Pt2PdCs2S4 (C2/m)
functional: GGA-PBEsol
volume per atom: 26 A^3/atom

Ni2Y (Fd-3m)
functional: GGA-PBEsol
volume per atom: 15 A^3/atom
measured: volume = 15.36 Å³/atom (diffraction)

Ge2NbTiO8 (C222)
functional: GGA-PBEsol
volume per atom: 12 A^3/atom

In2Sn2O6IBr (Fmmm)
functional: SevenNet-0 (machine-learned potential)
volume per atom: 17 A^3/atom

zinc-blende CdTe (F-43m)
functional: PET-MAD-S 1.6+D3(BJ) (machine-learned potential)
volume per atom: 35 A^3/atom
measured: volume = 34.01 Å³/atom (diffraction)

B2PN (P-4m2)
functional: PET-OMAD-S (machine-learned potential)
volume per atom: 9 A^3/atom

HfCu2P2 (P-3m1)
functional: GGA-PBEsol
volume per atom: 15 A^3/atom

Zn4Cd2S3Se3 (Cm)
functional: Stillinger-Weber (force field)
volume per atom: 23 A^3/atom